DFT results

compound & space group & case & functional & remark & result & experiment \\
\hline
CaFeSi2O6 & C2/c & -2% biaxial strain in the (100) plane & PET-OMat-S (machine-learned potential) & - & volume 11.5 Å³ per atom & unstrained CaFeSi2O6 (C2/c): volume 11.27 Å³/atom (297 K, diffraction) \\
SnTaSe$_4$ & P$\bar{3}$m1 & - & DFT (r2SCAN) & - & density of states within about 0.2 eV of the Fermi level 0.330 states/eV per atom & - \\
Zn$_2$AsI & R3m & - & HSE06+D3(BJ) & - & calculated band gap 1.18 eV & - \\
PbCr & P6$_3$/mmc & - & DFT (LDA) & not the ground state & calculated band gap 0.00 eV & - \\
SnSi$_{11}$ & Cm & - & MACE-MPA-0 (machine-learned potential) & - & shear modulus (Hill average) 48.16 GPa; Young's modulus (Hill average) 121.6 GPa & - \\
TiHfCN & R3m & - & DFT (r2SCAN) & - & density of states within about 0.2 eV of the Fermi level 0.294 states/eV per atom; mean Fermi velocity 6.785 10⁵ m/s & - \\
Se & Pm$\bar{3}$m & - & DFT (PBEsol) & - & density of states within about 0.2 eV of the Fermi level 0.480 states/eV per atom; mean Fermi velocity 16.30 10⁵ m/s & - \\
Ga$_3$InO$_6$ & Cm & (100) in-plane biaxial strain of -1.6% & DFT (PBEsol) & - & energy relative to the unstrained cell 2.203 meV/atom; mean in-plane stress, positive in tension -1.091 GPa & - \\
Al$_4$Se$_3$S & P3m1 & - & PBE+D3 & - & calculated band gap 1.31 eV & - \\
CuMg$_2$ & Fddd & uniaxially strained by +2% along [010], zero transverse strain & DFT (LDA) & - & density of states within about 0.4 eV of the Fermi level 0.319 states/eV per atom & - \\
Sn$_2$Cu$_3$Ag$_3$ & Pm & - & DFT (PBEsol) & - & volume 16.1 Å³ per atom & - \\
rock-salt AlSb & Fm-3m & - & DFT (PBEsol) & - & volume 23.1 Å³ per atom & AlSb (F-43m): volume 28.86 Å³/atom (diffraction) \\
Mg$_2$GeSiN$_4$ & Pc & uniaxially strained by +1.5% along [010], zero transverse strain & DFT (PBE) & - & hole mass (harmonic mean over directions) 1.681 m_e; energy relative to the unstrained cell 2.156 meV/atom; uniaxial stress, positive in tension 4.167 GPa & - \\
Al$_{10}$WNb & P312 & +1.5% biaxial (0001) strain at constant perpendicular cell length & DFT (LDA) & doubtful & density of states within about 0.4 eV of the Fermi level 0.315 states/eV per atom & - \\
GaK$_2$BO$_4$ & F$\bar{4}$3m & at 2.5 GPa & DFT (PBEsol) & - & volume 13.2 Å³ per atom & - \\
La2OSe2 & P21/c & -0.8% biaxial strain in the (001) plane & DFT (PBEsol) & - & energy relative to the unstrained cell 1.274 meV/atom; mean in-plane stress, positive in tension -1.035 GPa & - \\